Calculated properties

rev-vdW-DF2 predicts that CeNi2Al3 (space group P6/mmm) has a lattice parameter a of 5.266 Å and a c of 4.022 Å. Experimentally, CeNi2Al3 (P6/mmm) has a = 5.28, c = 4.04 Å (CaCu5 type superstructure).
LDA predicts that Zn2PN3 (space group Cmc2_1, no. 36) has a lattice parameter a of 9.201 Å, a lattice constant b of 5.369 Å and a c of 4.900 Å. In the lab, it shows a = 9.418, b = 5.44, c = 4.948 Å (powder X-ray diffraction, on the paper's own axes).
optB86b-vdW predicts that Cu has a lattice parameter a of 3.601 Å. As measured, it has a = 3.61 Å (fcc, 298 K).
BLYP gives SnP2S6 (space group R3, no. 146) (remark: it relaxed far from the starting structure) a lattice parameter a of 6.321 Å and a c of 35.667 Å. When it is measured, a = 5.999, c = 19.424 Å (layered rhombohedral R3, hexagonal setting).
rev-vdW-DF2 gives Ruddlesden–Popper Sr3Ti2O7 (space group I4/mmm) a lattice parameter a of 3.906 Å and a c of 20.360 Å. When Sr3Ti2O7 (I4/mmm) is measured, a = 3.898, c = 20.341 Å (powder, 300 K, X-ray diffraction).
r²SCAN+rVV10 predicts that Sr2CdGe2OS6 (space group P-42_1m, no. 113) has a lattice parameter a of 9.609 Å and a c of 6.202 Å. In the lab, it shows a = 9.592 Å (tetragonal).
optB86b-vdW gives mullite-type BiMn2O5 a lattice parameter a of 7.476 Å, a lattice constant b of 8.591 Å and a c of 5.728 Å. As measured, it has a = 7.53, b = 8.528, c = 5.754 Å (orthorhombic Pbam, phase P1 (magnetic ground state), 10 K, synchrotron powder XRD, on the paper's own axes).
rev-vdW-DF2 predicts that the thallium niobium sulfide Tl4Nb2S11 (space group P-1, no. 2) has a lattice parameter a of 7.786 Å, a lattice constant b of 8.854 Å, a c of 13.284 Å, an α of 72.73 °, a unit cell parameter beta of 88.70 ° and an interaxial angle gamma of 85.98 °.
revPBE gives the tin arsenide Sn4As3 (space group R-3m, no. 166) a lattice parameter a of 4.177 Å and a c of 37.243 Å. In experiments on Sn4As3 (R-3m), a = 4.09, c = 36.06 Å (laitakarite type).
HSEsol predicts that full-Heusler LiPd2Ge has a lattice parameter a of 5.962 Å. In the lab, it shows a = 6.008 Å (Heusler L21, 300 K, powder XRD).
PBEsol gives Li2CdGeS4 (space group Pmn21) a lattice parameter a of 7.712 Å, a lattice constant b of 6.816 Å and a c of 6.364 Å. Experimentally, it has a = 7.737, b = 6.85, c = 6.369 Å (296 K, diffraction, on the paper's own axes).
r²SCAN0 predicts that the Sc-Pb compound Sc5Pb3 (space group P6_3/mcm, no. 193) has a lattice parameter a of 8.465 Å and a c of 6.182 Å. In experiments on Sc5Pb3 (P63/mcm), a = 8.467, c = 6.158 Å (diffraction).
RPBE gives beryllonite (NaBePO4) a lattice parameter a of 8.352 Å, a lattice constant b of 8.028 Å, a c of 16.773 Å and a unit cell parameter beta of 119.75 °.
HSE06 gives AlOCl (space group Pmmn) a lattice parameter a of 3.142 Å, a lattice constant b of 3.623 Å and a c of 8.804 Å. When AlOCl (Pmmn) is measured, a = 3.61, b = 3.62, c = 7.67 Å (diffraction, on the paper's own axes).
LDA gives the V-Au compound VAu2 (space group Cmcm, no. 63) a lattice parameter a of 8.300 Å, a lattice constant b of 4.784 Å and a c of 4.589 Å. In experiments on VAu2 (Cmcm), a = 8.482, b = 4.81, c = 4.684 Å (diffraction, on the paper's own axes).
PBE gives the strontium copper oxide SrCu2O2 (space group I4_1/amd, no. 141) a lattice parameter a of 5.554 Å and a c of 9.831 Å. In experiments on SrCu2O2 (I41/amd), a = 5.48 Å (single crystal, X-ray diffraction).
optB86b-vdW predicts that Li2B4O7 (space group I4_1cd, no. 110) has a lattice parameter a of 9.463 Å and a c of 10.340 Å. Measurements on it find a = 9.47, c = 10.26 Å (tetragonal).
OFR2 gives monoclinic ZnAs2 a lattice parameter a of 9.193 Å, a lattice constant b of 7.645 Å, a c of 7.971 Å and a unit cell parameter beta of 102.51 °. As measured, ZnAs2 (P21/c) has a = 9.287, b = 7.691, c = 8.01 Å (X-ray diffraction, on the paper's own axes).
rVV10 gives post-perovskite CaPtO3 a lattice parameter a of 3.198 Å, a lattice constant b of 9.982 Å and a c of 7.449 Å. When it is measured, a = 3.126, b = 9.92, c = 7.351 Å (on the paper's own axes).
r²SCAN0 gives Tl3CuNb2Se12 (space group P21/c) a lattice parameter a of 9.840 Å, a lattice constant b of 13.609 Å, a c of 17.034 Å and a unit cell parameter beta of 118.31 °.
r²SCAN gives TeCl4 (space group C2/c) a lattice parameter a of 17.284 Å, a lattice constant b of 10.711 Å, a c of 15.464 Å and a unit cell parameter beta of 116.75 °.
r²SCAN gives C15 LuRh2 (space group Fd-3m, no. 227) a lattice parameter a of 7.429 Å. In the lab, LuRh2 (Fd-3m) shows a = 7.422 Å (diffraction).
AM05 predicts that the indium selenide In4Se3 (space group Pnnm, no. 58) has a lattice parameter a of 12.294 Å, a lattice constant b of 15.166 Å and a c of 4.126 Å. Measurements on it find a = 15.29, b = 12.307, c = 4.081 Å (orthorhombic layered, powder XRD, on the paper's own axes).
BLYP predicts that Li2In2SiS6 (space group Cc) has a lattice parameter a of 12.538 Å, a lattice constant b of 7.302 Å, a c of 12.535 Å and a unit cell parameter beta of 109.96 °. Experiment gives it a = 12.074, b = 7.022, c = 12.08 Å (single crystal, 296 K, single-crystal diffraction, on the paper's own axes).